First-principles data

With HSE06@PBE, we obtain for ordered Ca0.5Sr0.5HfO3 (P4/mmm) a computed E_gap of 5.6 eV.
With PBEsol, we obtain for NbMnB2 (Amm2) (spins ferromagnetic) a density of states N(E) averaged over approximately EF ± 0.4 eV of 0.506 states/eV per atom, a spin polarization ratio near the Fermi energy of 30.07 % and a largest local magnetic moment (spin contribution) of 1.935 Bohr magnetons.
Calculations on CoPt2NiSi4 (Pm) (under biaxial strain of -1% in the (010) plane) with r2SCAN yield a V/N of 13 Å^3/atom.
With rev-vdW-DF2, we obtain for NbW2MoS8 (Pmm2) (in the NbW2MoSe8 lattice) a computed E_gap of 0.0 eV.
Calculations on cubic BaF2 with PBE (remark: without LO-TO splitting) yield a highest-frequency Γ mode without LO–TO splitting of 236 cm-1. In the lab, it shows a highest zone-centre phonon of 240.9 cm⁻¹ (fluorite, single crystal, 300 K, Raman spectroscopy).
With PBEsol, we obtain for Sr2TiRuO6 (P4/mmm) (under biaxial strain of -2.4% in the (100) plane) (remark: doubtful) a V/N of 11 Å^3/atom.
With r2SCAN, we obtain for TaW2MoP4 (Pmm2) (+3% uniaxial strain parallel to [100]) a density of states N(E) averaged over approximately EF ± 0.2 eV of 0.382 states/eV per atom.
With PET-MAD-S 1.6 (machine-learned potential), we obtain for ZrZn3 (Pm-3m) a bulk modulus of 103 GPa.
Calculations on Li3Al2Bi2 (C2/m) with PET-MAD-S 1.6 (machine-learned potential) yield a frequency of the lowest Γ-point optical mode (negative values denote imaginary frequencies) of 14.58 cm-1.
Calculations on a two-dimensional structure of GaSe with PET-OMat-S (machine-learned potential) yield a formation energy from the elements of -0.6 eV/atom.
Calculations on Dy2FeGa2 (C2/m) with PBE yield a V/N of 21 Å^3/atom.
With GW (G0W0@PBE), we obtain for ordered WS0.5Se1.5 (P3m1) (-0.5% uniaxial strain parallel to [1-100]) a computed E_gap of 1.2 eV.
With PET-OMat-S (machine-learned potential), we obtain for Co3PdSi8 (C2/m) a bulk modulus of 143 GPa.
Calculations on SnGe (P-3m1) with WC yield a formation energy from the elements of 0.1 eV/atom.
Calculations on TiTaO4 (Cmmm) with optB88-vdW yield a density of states N(E) averaged over approximately EF ± 0.2 eV of 0.524 states/eV per atom, a spin polarization ratio near the Fermi energy of 44.89 % and a largest local magnetic moment (spin contribution) of 0.428 Bohr magnetons.
With PBE, we obtain for Tl9Sb2AsS9 (P3m1) (under biaxial strain of +3% in the (11-20) plane, other dimensions fixed) an energy relative to the unstrained structure of 3.207 meV per atom and a direction-averaged in-plane stress σip (positive for tension) of 0.545 GPa.
Calculations on ZnB4Pb (Pmmm) with optB88-vdW (remark: doubtful: it relaxed to a cell whose proportions differ from the given one's by over 8%) yield a V/N of 12 Å^3/atom.
Calculations on MgZnSiO4 (Imma) (under biaxial strain of +0.8% in the (001) plane) with MACE-MPA-0 (machine-learned potential) yield an energy relative to the unstrained structure of 0.760 meV per atom and a direction-averaged in-plane stress σip (positive for tension) of 1.475 GPa.
With MACE-MPA-0 (machine-learned potential), we obtain for rock-salt YAs (Fm-3m) a V/N of 25 Å^3/atom. Measurements on YAs (Fm-3m) find a volume of 24.21 Å³/atom (diffraction).
With PBE, we obtain for Li3AgO3 (P42/mnm) a me* of 1.13 m_0.
With PBE, we obtain for PdSi (P213) a formation energy from the elements of -0.4 eV/atom. As measured, PdSi (Pnma) has a formation enthalpy of -57.7 kJ/mol (298 K).
Calculations on Pt3NiS4 (R3m) with r2SCAN+rVV10 yield a density of states N(E) averaged over approximately EF ± 0.2 eV of 0.542 states/eV per atom.
Calculations on Ge5C3 (P-43m) with GFN1-xTB (tight binding) yield a frequency of the lowest Γ-point optical mode (negative values denote imaginary frequencies) of 113.3 cm-1.
Calculations on Cs3BrI2 (P4/mmm) (+1% biaxial strain in the (001) plane) with MACE-MPA-0 (machine-learned potential) yield an energy relative to the unstrained structure of 0.698 meV per atom and a direction-averaged in-plane stress σip (positive for tension) of 0.231 GPa.
With PBE, we obtain for HfTiN2 (P-6m2) (-2% biaxial strain in the (10-10) plane) a density of states N(E) averaged over approximately EF ± 0.2 eV of 0.615 states/eV per atom, a spin polarization ratio near the Fermi energy of 13.51 % and a largest local magnetic moment (spin contribution) of 0.406 Bohr magnetons.
With PBEsol, we obtain for Ti4PdPt3Si4 (P-43m) (remark: doubtful) an εs of 24.
With CHGNet 0.3.0 (machine-learned potential), we obtain for NbTa2O6 (P-3m1) a frequency of the lowest Γ-point optical mode (negative values denote imaginary frequencies) of 86.38 cm-1.
With PBE, we obtain for IrMoO5 (Amm2) (under biaxial strain of -0.8% in the (001) plane) (remark: doubtful) a density of states N(E) averaged over approximately EF ± 0.2 eV of 0.256 states/eV per atom.
With r2SCAN, we obtain for VNbO4 (Cmmm) ((110)-layered antiferromagnetic order) (remark: doubtful: it includes the strain energy of another functional's geometry) a ΔE with respect to the FM-initialized state of -10.87 meV per V atom.
Calculations on In3GaN4 (Cm) (-2.4% biaxial strain in the (100) plane) with PBEsol yield a V/N of 14 Å^3/atom.
With PBEsol, we obtain for ordered SnHf0.5Zr0.5O3 (P4/mmm) (remark: doubtful) a me* of 0.24 m_0.
With HSE06@PBE, we obtain for SrBi2O6 (P-31m) (+3% uniaxial strain along [0001]) a computed lowest direct bandgap of 2.954 eV.